DFT results

crystal	symmetry	case	method	remark	result	experiment
HfSiO4	No. 216	-	r2SCAN	doubtful: it includes the strain energy of another functional's geometry	formation energy -3.17 eV per atom	HfSiO4 (hafnon (zircon structure), I41/amd): formation enthalpy -2050.6 kJ/mol (298 K, drop solution calorimetry)
W3MoO12	P4	-3% biaxial strain in the (100) plane	PBEsol	-	volume 12.8 Å³ per atom	-
SrYCo4O7	No. 5	-	PBE+U	-	volume 13.3 Å³ per atom	-
SiO2	No. 181	biaxially strained by +4.5% in the (0001) plane	PET-OMat-S (machine-learned potential)	-	volume 14.4 Å³ per atom	unstrained SiO2 (P6222): volume 13.23 Å³/atom (diffraction)
InAlSb2	No. 115	P = 4 GPa	WC	-	calculated band gap 0.74 eV	-
Ba2TiSnO6	No. 123	biaxially strained by -2.4% in the (100) plane	PBE	-	volume 13.5 Å³ per atom	-
zinc blende HgTe	-	-	revPBE+D3(BJ)	-	longitudinal speed of sound in a polycrystal 2.662 km/s; transverse speed of sound in a polycrystal 1.173 km/s; elastic Debye temperature 120.7 K	longitudinal speed of sound 2.76 km/s (298 K), Debye temperature 141 K (from elastic constants, from ultrasonic elastic constants)
clausthalite (PbSe)	-	biaxially strained by -2% in the (001) plane	PBEsol	-	lowest optical phonon at the zone centre (negative if imaginary) 47.35 cm⁻¹	-
Cd2HgS3	No. 44	biaxially strained by -2.25% in the (001) plane	r2SCAN	-	calculated smallest direct gap 0.869 eV	-
cubic BaZrO3	No. 221	initial space group Amm2	SevenNet-0 (machine-learned potential)	-	volume 15.4 Å³ per atom	volume 14.73 Å³/atom (diffraction)
NaAgIn2S4	C2/m	-	PBEsol	-	hole mass (harmonic mean over directions) 0.894 m_e	-
In2Ge2O5	No. 164	-	r2SCAN	doubtful: it includes the strain energy of another functional's geometry	formation energy -1.15 eV per atom	-
CdZnSn4O10	Amm2	-	optB88-vdW	doubtful: it includes the strain energy of another functional's geometry	formation energy -1.72 eV per atom	-
rock-salt YN	Fm-3m	-	PET-OMat-S (machine-learned potential)	-	volume 14.7 Å³ per atom	volume 14.65 Å³/atom (diffraction)
SbFeO3	No. 160	[1-100] axis strained by +4.5%, remaining dimensions unchanged	LDA	-	mean distance to the nearest neighbour 1.945 Å; shortest distance from O to its first shell of neighbours 1.902 Å; longest distance from O to its first shell of neighbours 2.085 Å	-
ZrPtAs2Cl2	No. 10	-	r2SCAN+D3(BJ)	-	formation energy -0.60 eV per atom	-
NbW3	P2/m	-	PBEsol	-	density of states within about 0.2 eV of the Fermi level 0.379 states/eV per atom; mean Fermi velocity 7.879 10⁵ m/s; Drude plasma energy (mean over directions) 7.128 eV; resistivity times mean free path, ρλ (mean over directions) 8.995 10⁻¹⁶ Ω m²	-
LaAlO3	I4/mcm	-	PBE0@PBE	-	calculated smallest direct gap 6.012 eV	LaAlO3 (perovskite, R-3c): band gap 5.6 eV
Hf4Sn3Ge	P-43m	-	MACE-MPA-0 (machine-learned potential)	-	elastic constant C11 48.34 GPa; elastic constant C12 65.99 GPa; elastic constant C44 -23.15 GPa	-
NiSbSe4	P2/m	-	revTPSS	-	density of states within about 0.2 eV of the Fermi level 0.466 states/eV per atom	-
Zn2ZrTiO6	No. 12	biaxially strained by -2% in the (001) plane	PBEsol	-	mean electron effective mass 1.13 electron masses	-
Cr13In6Ga7	No. 166	-	PBE	-	largest spin moment on one atom 2.470 μB	-
Fe4Co3Ni	No. 123	under +1.12% shear between [100] and [001]	PBEsol	-	net magnetic moment 2.13 μB per atom	-
SnGe3Te4	No. 12	-	PET-MAD-S 1.6 (machine-learned potential)	without LO-TO splitting	highest zone-center phonon frequency 152 cm⁻¹	-
Zr2CN	No. 166	biaxially strained by +2% in the (0001) plane	PBEsol	-	volume 12.6 Å³ per atom	-
TaZn2	No. 65	-	LDA	-	density of states within about 0.2 eV of the Fermi level 0.298 states/eV per atom	-
K2HgTiTe4	No. 121	biaxially strained by -4.5% in the (001) plane	MACE-MPA-0+D3(BJ) (machine-learned potential)	-	energy relative to the unstrained cell 14.44 meV/atom; mean in-plane stress, positive in tension -1.624 GPa	-
Ti6GaPb	No. 187	[11-20] axis strained uniaxially by +2%	PBE	doubtful	density of states within about 0.2 eV of the Fermi level 0.932 states/eV per atom	-
Sb4Se3SI4	Pm	+2% uniaxial strain along [100], other dimensions held	PBE+D3(BJ)	-	calculated band gap 1.30 eV	-
Cu3Sn	No. 59	-	PBE	-	volume 14.6 Å³ per atom	volume 14.05 Å³/atom (diffraction)
CaCdBr4	C2/m	on the lattice of CaCdCl4	PBE+D3(BJ)	-	mean distance to the nearest neighbour 2.753 Å; mean distance from the Br site to its 3 nearest neighbours 2.776 Å	-
B2NP	No. 160	-	PBEsol	-	formation energy -0.33 eV per atom	-